DFT results

compound & symmetry & method & formation energy from the elements [eV atom⁻¹] & measured \\
\hline
Cu1 K1 P1 & No. 194 & r²SCAN & -0.33 & - \\
Ge3 Mn1 Te4 & No. 6 & r²SCAN+rVV10 & -0.15 & - \\
Bi1 Ca5 Sb2 & No. 140 & r²SCAN+rVV10 & -1.04 & - \\
ThSb (thorium monoantimonide) & No. 225 & r²SCAN & -1.10 & - \\
Cs2TlIrBr6 & P63mc & r²SCAN & -1.19 & - \\
NaNbN2 & R-3m & r²SCAN & -0.97 & - \\
half-Heusler HfCoBi & No. 216 & r²SCAN+rVV10 & -0.34 & - \\
H5 Rh3 & No. 119 & r²SCAN & 0.02 & - \\
NaSH (sodium sulfhydrate) & No. 44 & r²SCAN+rVV10 & -0.80 & NaSH (R-3m): formation enthalpy -56.3 kcal/mol, or -0.814 eV/atom \\
B2 F4 H4 Li2 & No. 81 & r²SCAN & -1.75 & - \\
Fe1 S1 Ti1 & No. 216 & r²SCAN & -0.62 & - \\
GaPO4 & C2221 & r²SCAN+rVV10 & -2.33 & GaPO4 (trigonal, P3121): formation enthalpy -1413 kJ/mol \\
cubic trilithium bismuthide & - & HSE & -0.63 & formation enthalpy -232.3 kJ/mol \\
RbYS2 & R-3m & r²SCAN+rVV10 & -2.18 & - \\
H5 K1 Na1 Rh1 & No. 25 & r²SCAN & -0.33 & - \\
L21 PrCu₂In & - & r²SCAN & -0.31 & - \\
CsCu3S3 & P-62m & r²SCAN+rVV10 & -0.44 & - \\
B1 C57 Cd1 Na7 & No. 1 & GGA-PBEsol & 0.02 & - \\
Hf1 Tc4 Zr1 & No. 216 & GGA-PBEsol & -0.30 & - \\
Br1 Cs3 Sb2 Sn2 & No. 108 & r²SCAN+rVV10 & -0.82 & - \\
F1 K1 O3 U1 & No. 107 & r²SCAN+rVV10 & -3.09 & - \\
Al2 Pd3 & No. 139 & vdW-DF-cx & -0.84 & - \\
La1 Ni2 Pt3 & No. 191 & r²SCAN & -0.71 & - \\
Na1 Sn1 Sr1 & No. 194 & r²SCAN+rVV10 & -0.45 & - \\
ScTiN2 & P63/mmc & r²SCAN & -1.97 & - \\
Bi2 Pb1 Se4 & No. 166 & r²SCAN+rVV10 & -0.50 & - \\
K3 S3 Sn1 & No. 148 & r²SCAN+rVV10 & -1.21 & - \\
HgZn & P213 & r²SCAN & 0.16 & - \\
O6 Sb1 Y1 Zn2 & No. 146 & HSE & -2.01 & - \\
α-germanium(II) telluride & - & r²SCAN & -0.03 & formation enthalpy -49.5 kJ/mol (powder, 298 K) \\
Ge2 Li2 Ni1 & No. 141 & r²SCAN & -0.32 & - \\
B2 C1 La1 Pd2 & No. 139 & r²SCAN & -0.58 & - \\